DFT results

silver plumbite (space group No. 15)
functional: r2SCAN+rVV10
atomic volume: 17.1 Å^3/atom
experimental value: volume 17.34 Å³/atom (diffraction)